{"formula": "Sc2Ru2Al", "sg": "Immm", "case": "+1.6% biaxial strain parallel to (001)", "xc": "DFT (PBEsol)", "remark": "without LO-TO splitting", "highest optical phonon frequency at Γ [1/cm]": 350}
{"formula": "ZrGaSi2", "sg": "I4/mmm", "xc": "PET-OMAD-S (machine-learned potential)", "remark": "without LO-TO splitting", "highest optical phonon frequency at Γ [1/cm]": 276}
{"formula": "NiNb", "sg": "P21/m", "xc": "r2SCAN meta-GGA", "remark": "without LO-TO splitting", "highest optical phonon frequency at Γ [1/cm]": 252}
{"formula": "wurtzite InP", "sg": "P63mc", "case": "sheared by +4.5% between the [11-20] and [0001] axes", "xc": "GFN1-xTB (tight binding)", "remark": "without LO-TO splitting", "highest optical phonon frequency at Γ [1/cm]": 337, "experimental value": "unstrained InP (zinc blende (B3), F-43m): highest zone-centre phonon 306.9 cm⁻¹ (confocal micro-Raman)"}
{"formula": "AgZn2InSe4", "sg": "I-42m", "xc": "PBEsol+D3(BJ)", "remark": "without LO-TO splitting", "highest optical phonon frequency at Γ [1/cm]": 236}
{"formula": "Mg3BN3", "sg": "P4/mmm", "case": "at 12 GPa", "xc": "DFT (PBEsol)", "remark": "without LO-TO splitting", "highest optical phonon frequency at Γ [1/cm]": 1805}
{"formula": "In4N3Sb", "sg": "P3m1", "xc": "PET-OMat-S (machine-learned potential)", "remark": "without LO-TO splitting", "highest optical phonon frequency at Γ [1/cm]": 555}
{"formula": "Hg2Zn4TeSSe4", "sg": "C2", "xc": "Stillinger-Weber (force field)", "remark": "without LO-TO splitting", "highest optical phonon frequency at Γ [1/cm]": 410}
{"formula": "InAl2NP2", "sg": "Imm2", "case": "at 2 GPa", "xc": "DFT (PBEsol)", "remark": "without LO-TO splitting", "highest optical phonon frequency at Γ [1/cm]": 725}
{"formula": "ZrTa2W", "sg": "P4/mmm", "xc": "EAM (force field)", "remark": "without LO-TO splitting", "highest optical phonon frequency at Γ [1/cm]": 192}
{"formula": "CdGaSbTe", "sg": "R3m", "case": "+0.75% biaxial strain parallel to (0001)", "xc": "DFT-LDA", "remark": "without LO-TO splitting", "highest optical phonon frequency at Γ [1/cm]": 206}
{"formula": "Al3As2Sb", "sg": "Imm2", "xc": "r2SCAN meta-GGA", "remark": "without LO-TO splitting", "highest optical phonon frequency at Γ [1/cm]": 355}
{"formula": "Li2LuO6Cl", "sg": "R-3", "case": "at 8 GPa", "xc": "DFT (PBEsol)", "remark": "doubtful: two programs disagree under PBEsol; without LO-TO splitting", "highest optical phonon frequency at Γ [1/cm]": 747}
{"formula": "Hf2Zr4B3C", "sg": "C2", "xc": "PET-OMAD-S (machine-learned potential)", "remark": "without LO-TO splitting", "highest optical phonon frequency at Γ [1/cm]": 557}
{"formula": "PbO", "sg": "P63/mmc", "case": "constrained to the BaO lattice", "xc": "DFT (PBEsol)", "remark": "without LO-TO splitting", "highest optical phonon frequency at Γ [1/cm]": 298}
{"formula": "VRuAgAu", "sg": "Pmmm", "xc": "PET-OMat-S (machine-learned potential)", "remark": "without LO-TO splitting", "highest optical phonon frequency at Γ [1/cm]": 215}
{"formula": "ordered ZnS0.2Te0.8", "sg": "I-4", "xc": "DFT (PBEsol)", "remark": "without LO-TO splitting", "highest optical phonon frequency at Γ [1/cm]": 286}
{"formula": "Ba2TlIO6", "sg": "R-3", "xc": "DFT (PBEsol)", "remark": "without LO-TO splitting", "highest optical phonon frequency at Γ [1/cm]": 617}
{"formula": "GaBP2", "sg": "P3m1", "case": "+3% biaxial strain parallel to (0001)", "xc": "HSE06 hybrid DFT", "remark": "without LO-TO splitting", "highest optical phonon frequency at Γ [1/cm]": 750}
{"formula": "Nb2AlC", "sg": "R3m", "xc": "PET-OMat-S (machine-learned potential)", "remark": "without LO-TO splitting", "highest optical phonon frequency at Γ [1/cm]": 630}
{"formula": "RbAg2F3", "sg": "Immm", "xc": "PET-MAD-S 1.6 (machine-learned potential)", "remark": "without LO-TO splitting", "highest optical phonon frequency at Γ [1/cm]": 300}
{"formula": "Mo4W3Al", "sg": "Pmmm", "xc": "MACE-MPA-0 (machine-learned potential)", "remark": "without LO-TO splitting", "highest optical phonon frequency at Γ [1/cm]": 293}
{"formula": "Al3GaPAs3", "sg": "R3m", "xc": "PET-OMAD-S (machine-learned potential)", "remark": "without LO-TO splitting", "highest optical phonon frequency at Γ [1/cm]": 428}
{"formula": "tetragonal scheelite BiVO4", "xc": "r2SCAN meta-GGA", "remark": "without LO-TO splitting", "highest optical phonon frequency at Γ [1/cm]": 825, "experimental value": "BiVO4 (monoclinic scheelite (clinobisvanite), C2/c): highest zone-centre phonon 826 cm⁻¹ (powder, Raman spectroscopy)"}
{"formula": "Zn8PdPt", "sg": "P4/m", "xc": "r2SCAN meta-GGA", "remark": "without LO-TO splitting", "highest optical phonon frequency at Γ [1/cm]": 204}
{"formula": "ordered In0.4Ga0.6N", "sg": "I-4m2", "case": "at 2 GPa", "xc": "r2SCAN meta-GGA", "remark": "without LO-TO splitting", "highest optical phonon frequency at Γ [1/cm]": 682}
{"formula": "Sr3Zn3BiAs2H3", "sg": "R3", "case": "at 10 GPa", "xc": "r2SCAN meta-GGA", "remark": "without LO-TO splitting", "highest optical phonon frequency at Γ [1/cm]": 1352}
{"formula": "WMo2S4Te2", "sg": "Cm", "case": "-1% uniaxial strain along [010]", "xc": "r2SCAN+D3(BJ)", "remark": "without LO-TO splitting", "highest optical phonon frequency at Γ [1/cm]": 432}
{"formula": "Mg2Al2S3Te2", "sg": "P-3m1", "xc": "MACE-MPA-0+D3(BJ) (machine-learned potential)", "remark": "without LO-TO splitting", "highest optical phonon frequency at Γ [1/cm]": 546}
{"formula": "EuRhGa", "sg": "P4/nmm", "xc": "r2SCAN meta-GGA", "remark": "without LO-TO splitting", "highest optical phonon frequency at Γ [1/cm]": 227}
{"formula": "SrMgMnPt2", "sg": "I-4m2", "xc": "r2SCAN meta-GGA", "remark": "not the ground state; without LO-TO splitting", "highest optical phonon frequency at Γ [1/cm]": 274}
{"formula": "RbNaZnF6", "sg": "P312", "case": "on the lattice of RbNaHgF6", "xc": "r2SCAN meta-GGA", "remark": "doubtful: a missing or small moment may come from starting with too little spin, or none; without LO-TO splitting", "highest optical phonon frequency at Γ [1/cm]": 473}